First-principles data

formula; symmetry; system; expt.; method; ionization potential [eV]
antiperovskite Ca3BiN; -; (100) slab; -; r²SCAN+rVV10; 2.43
In2SnTe; P-4m2; (112) surface; -; DFT (r2SCAN); 4.68
Ga2AlN3; Cmc21; (100) slab; -; r²SCAN+rVV10; 6.19
AgP15; P-1; (1-11) surface; -; r²SCAN+rVV10; 5.30
zinc-blende cadmium monosulfide; -; (110) slab; CdS (phase not stated): ionisation energy = 6.7 eV (single crystal, (110) face, 1x1 surface); DFT (r2SCAN); 6.26
Gd3LuTa12O36; Cm; (010) surface; -; DFT (r2SCAN); 6.79
BeAlSiO4(OH); P21/c; (010) surface; -; DFT (r2SCAN); 7.33
NaCl-type stannous selenide; -; (100) slab; SnSe (orthorhombic (GeS-type, Pnma)): ionisation energy = 4.92 eV ((100) face, XPS secondary cut-off); r²SCAN+rVV10; 4.02
CaAs2P; P-1; (100) surface; -; r²SCAN+rVV10; 3.63
Ruddlesden-Popper barium orthoplumbate; I4/mmm; (001) slab; -; DFT (r2SCAN); 4.06
Ba3SnO4; P21/c; (021) slab; -; DFT (r2SCAN); 2.80
Ca3SnTe4; R-3m; (0001) slab; -; DFT (r2SCAN); 4.91
raspite (lead tungsten oxide); P21/c; (001) slab; -; DFT (r2SCAN); 6.65
Ba2VN3; Cmce; (010) slab; -; DFT (r2SCAN); 1.97
Ruddlesden-Popper Sr2HfO4; I4/mmm; (101) surface; -; r²SCAN+rVV10; 3.87
KMgP; P4/nmm; (001) slab; -; r²SCAN+rVV10; 2.06
zinc-blende gallium mononitride; -; (110) slab; "GaN (P63mc): ionisation energy = 7.5 eV (p-type; sum of electron affinity and band gap)"; DFT (r2SCAN); 5.92
α-disodium molybdate; -; (100) slab; -; DFT (r2SCAN); 6.70
half-Heusler CePdBi; -; (100) slab; -; r²SCAN+rVV10; 3.57
N2SeS2O2; C2/c; (100) slab; -; r²SCAN+rVV10; 5.90
B4C; Cm; (010) surface; -; DFT (r2SCAN); 5.53
InGeSe; R-3m; (0001) slab; -; DFT (r2SCAN); 5.73
Ni2Ge3O8; C2/m; (001) slab; -; DFT (r2SCAN); 6.33
NaTaN2; P2/c; (10-1) slab; -; DFT (r2SCAN); 4.33